In experiments on Sr2CrN3 (P-1) at ambient pressure, the volume is 15.60 Å³/atom (173 K, diffraction).
Task: estimate the PET-OMat-S (machine-learned potential) result for Sr2CrN3 (P-1) (at 6 GPa).
Answer: V/N 14.9 Å3/atom

Q: What does MACE-MPA-0 (machine-learned potential) give for Al3Nb3C4 (P3m1) (at 5 GPa)?
A: The V/N is 12.4 Å3/atom.

Q: What does PBEsol give for Co3ISn2N (No. 160)?
A: The V/N is 15.5 Å3/atom.

Task: estimate the PET-OMAD-S (machine-learned potential) result for NbW2Si6 (No. 21) (+2% uniaxial strain along [100]).
Answer: V/N 13.8 Å3/atom

Task: estimate the PBE result for ordered Sn0.5Ge0.125Si0.375 (No. 25) (-2.4% biaxial strain in the (010) plane).
Answer: V/N 27.4 Å3/atom

When unstrained InP (F-43m) is measured, the volume is 25.27 Å³/atom (diffraction).
Q: What does LDA give for InP (indium monophosphide) (+1% biaxial strain in the (001) plane)?
A: The V/N is 25.3 Å3/atom.

Q: What does GFN1-xTB (tight binding) give for Mo2S3Se (Cm) (remark: doubtful: it relaxed to a cell whose proportions differ from the given one's by over 8%)?
A: The V/N is 18.2 Å3/atom.

Q: What does r2SCAN give for Si4C3Ge (No. 38) (+2% uniaxial strain along [001])?
A: The V/N is 12.7 Å3/atom.

Measurements on NaH2As3O9 (P-1) find a volume of 11.56 Å³/atom (diffraction).
Q: What does SevenNet-l3i5 (machine-learned potential) give for NaH2As3O9 (No. 2)?
A: The V/N is 12.4 Å3/atom.

Q: What does PBEsol give for Mg2CdZn3Se6 (No. 156) (+0.5% biaxial strain in the (11-20) plane)?
A: The V/N is 24.6 Å3/atom.

Task: estimate the PET-OMat-S (machine-learned potential) result for Cu6SeS5 (No. 156) (at 3 GPa).
Answer: V/N 16.9 Å3/atom

When AgCd (Pm-3m) is measured, the volume is 18.46 Å³/atom (diffraction).
Q: What does SevenNet-l3i5 (machine-learned potential) give for beta′-AgCd?
A: The V/N is 19.6 Å3/atom.